Computed values

Crystal  Symmetry  System  Theory  Remark  Result  experimental value
MoReS4 (molybdenum rhenium sulfide)  C2/m  nanosheet, 1 layer  LDA  -  work function 4.79 eV  -
ZrSnGeSiO8  Pm  -  PBEsol  -  density 5.762 g/cm³; mean distance to the nearest neighbour 1.902 Å; lattice constant a 4.532 Å; lattice constant b 3.026 Å; lattice constant c 9.218 Å; β of the conventional cell 90.53 °  -
BiSbTe3  P2/m  -  PBE+D3(BJ)  -  mean distance from Bi to its 6 nearest neighbours 3.141 Å  -
Hf2CN  C2/m  (010) surface, 6.5 Å film  r2SCAN  doubtful  density of states within about 0.2 eV of the Fermi level 0.541 states/eV per atom  -
LaPtGe  I41md  (110) surface, 4.5 Å film  PBEsol  -  work function 3.04 eV  -
InGa2B2P5  I-4m2  (100) surface, 7.2 Å film  PBEsol  -  mean distance to the nearest neighbour 2.136 Å; distance between the film's outermost nuclei 6.353 Å; shortest distance between two atoms 1.916 Å  -
Ru2Ir  Immm  (100) surface, 9.5 Å film  r2SCAN  -  density of states within about 0.2 eV of the Fermi level 1.241 states/eV per atom  -
Ruddlesden-Popper dibarium stannate (001) surface  -  13.3 Å film  PBEsol  -  surface energy 0.52 J/m2  -
NbCu intermetallic  P63/mmc  -  MACE-MPA-0 (machine-learned potential)  -  energy of formation 0.60 eV/atom  -
Zr2GeSiO8  Cmm2  V_Zr^{×} center (site 2 of 2), 24-atom cell, from the pure elements  MACE-MPA-0 (machine-learned potential)  -  defect formation energy 14.05 eV  -
CoSbO4 (110) surface  Imma  8.4 Å film  PBEsol  doubtful  calculated smallest direct gap 0.636 eV  -
MnO  R-3m  neutral Li interstitial, 28-atom cell, O-rich  PBEsol  -  defect formation energy 1.56 eV  -
BGSe  Pc  -  HSE06@PBE  -  calculated widest gap near the Fermi level 2.486 eV; calculated gap between filled and empty levels 2.486 eV  band gap 2.64 eV
PbAlS2F  P4/mmm  -  PBEsol  -  calculated widest gap near the Fermi level 0.200 eV; calculated gap between filled and empty levels 0.200 eV  -
ZnSnBr6 (zinc tin bromide)  -  nanosheet  PBEsol  -  ionization energy 7.07 eV  -
CaF2-type platinum dialuminide  -  -  PBEsol  -  energy of formation -0.88 eV/atom  formation enthalpy -252 kJ/mol (quoted from the de Boer and Pretorius compilations)
HgCdSTe  R3m  -  PBEsol  doubtful: it includes the strain energy of another functional's geometry  energy of formation -0.31 eV/atom  -
Ga3Al4As7 (gallium aluminum arsenide)  Cm  V_As^{×} center (site 1 of 7), 42-atom cell, from the pure elements  PBE  -  defect formation energy 3.76 eV  -
germanium(II) sulfide  R3m  Cu_i^{×} center, 32-atom cell, S-rich  RPBE  doubtful: it includes the strain energy of another functional's geometry  defect formation energy 2.07 eV  -
In2GaAs3 (indium gallium arsenide)  I-4m2  (100) surface plane, 4.2 Å film  HSE03  -  calculated band gap 1.68 eV  -
Hf2ZrS4Se2  Cm  -  PBE+D3(BJ)  -  mean distance from Hf to its 6 nearest neighbours 2.593 Å; mean distance from Zr to its 6 nearest neighbours 2.581 Å  -
HfZrTi2O8  Pm  -  PBEsol  -  density 6.433 g/cm³; mean distance to the nearest neighbour 1.970 Å; lattice constant a 5.621 Å; lattice constant b 3.354 Å; lattice constant c 7.197 Å; β of the conventional cell 110.1 °  -
FePdPb4 intermetallic  I422  Cu_Fe center, 12.5% Cu  PBEsol  -  lattice constant a 6.849 Å; lattice constant c 5.724 Å; mean distance from the doped site to its 10 nearest neighbours 2.934 Å; change in volume per atom 0.399 %  -
Ti2SiGe  P-6m2  V_Si^{×} center, 36-atom cell, from the pure elements  PBEsol  -  defect formation energy 2.71 eV  -
zinc-blende CdSe  F-43m  (110) surface, 11.0 Å film  GLLB-SC  -  calculated band gap 2.29 eV  bulk CdSe (zincblende, F-43m): band gap 1.7 eV (300 K)
tetrataenite (NiFe)  -  (110) surface plane, 7.0 Å film  PBEsol  -  surface energy 2.76 J/m2  -
zinc-blende gallium(III) antimonide (110) surface  F-43m  4.4 Å film  LDA  doubtful: it includes the strain energy of another functional's geometry  surface energy 0.56 J/m2  -
tausonite (strontium titanium oxide)  -  V_Ti^{×} center, 40-atom cell, from the pure elements  MACE-MPA-0 (machine-learned potential)  -  defect formation energy 14.62 eV  -
ecandrewsite (zinc metatitanate)  -  (0001) surface plane, 13.8 Å film  PBEsol  -  mean distance to the nearest neighbour 1.895 Å; distance between the film's outermost nuclei 11.84 Å; shortest distance between two atoms 1.857 Å  -
LaRu3B2  P6/mmm  C substituting for B, 1 in 12  PBE  -  density of states within about 0.4 eV of the Fermi level 0.699 states/eV per atom  -
rock-salt titanium monocarbide (001) surface  Fm-3m  4.3 Å film  r2SCAN  -  surface energy 1.91 J/m2  TiC (Fm-3m): mean surface energy 1.19 J/m² (polycrystal)
CdCl2-type cobalt dichloride  -  nanosheet, 3 layers  WC  -  net moment 1.00 μB/atom  -